Computed values

According to BEEF-vdW, Mg3Zn3S4Se2 (P4mm) has a hole effective mass m_h* harmonically averaged over directions of 0.608 m_0. According to r²SCAN, PtCu2Al (P4/mmm) has a crystal density of 11.15 g/cm^3, an average nearest-neighbor distance of 2.596 Å, a unit-cell edge length a of 3.671 Å, a c-axis length of 3.860 Å and an average of the 12 shortest interatomic distances from the Pt site of 2.641 Å. At the PBEsol level, In3GaSeS3 (Pm) (-1% equibiaxial strain in (001)) (remark: doubtful: it relaxed to a cell whose proportions differ from the given one's by over 8%; without LO-TO splitting) shows an ω_max(Γ) of 326 cm^-1. According to PBEsol, Cd2AgGaTe4 (I-42m) has a calculated smallest direct gap of 0.448 eV. According to HSE06, YBS3 (C2/m) (+2.25% biaxial strain in the (001) plane) has a calculated bandgap of 2.20 eV. According to r²SCAN, K4AuBr2Cl (P2/m) has a formation energy from the elements of -1.65 eV per atom. According to SevenNet-0 (machine-learned potential), TaWCN (P-6m2) has a minimum optical phonon frequency ω_min at the Γ point (imaginary modes negative) of 45.56 cm^-1. At the MACE-MPA-0 (machine-learned potential) level, In2AlGaTe4 (I-42m) (remark: without LO-TO splitting) shows an ω_max(Γ) of 291 cm^-1. According to r²SCAN, Ca2Al4Se3S5 (P1) has a highest phonon frequency at q = 0 for the cell used in the calculation of 503.4 cm^-1 and an energy of mixing ΔE_mix (reference states: CaAl2Se4 and CaAl2S4, both in space group Cccm) of 8.825 meV atom⁻¹. At the HSE06 level, Ti2Rh (I4/mmm) (-2.4% equibiaxial strain in (001)) shows an average v_F of 5.750 10⁵ m/s, a total energy per atom referenced to zero strain of 18.01 meV atom⁻¹ and an average in-plane stress (σ_xx + σ_yy)/2 (tensile > 0) of -8.006 GPa. At the rigid-ion Morse (force field) level, Ba2ZrSnO6 (P4/mmm) shows a C44 of 89.48 GPa, a Hill-averaged Poisson ratio of 0.252, a speed of sound (longitudinal, polycrystalline) of 6.692 km s⁻¹, a transverse wave speed c_T in a polycrystalline solid of 3.851 km s⁻¹ and a Debye temperature from elastic wave velocities of 523.0 K. At the LDA level, ilmenite-type zinc tin trioxide (R-3) (remark: without LO-TO splitting) shows an ω_max(Γ) of 625 cm^-1. At the r²SCAN level, SrCa2NSb (P4/mmm) shows a formation energy from the elements of -1.22 eV per atom. According to SOGGA11, In5PAs4 (I-4m2) (+2.4% biaxial strain in the (001) plane) has an atomic volume of 28.8 Å³/atom. According to r²SCAN, Hf4InB2P (P-6m2) has a resistivity ρ at 300 K of 47.2 μΩ·cm. According to r²SCAN, CdGa2S4 (P-42m) (remark: doubtful) has a hole effective mass m_h* harmonically averaged over directions of 0.935 m_0. Measurements on CdGa2S4 (I-4) find a hole mass of 0.59 m_e (single crystal, 10 K, analysis of measured exciton spectra).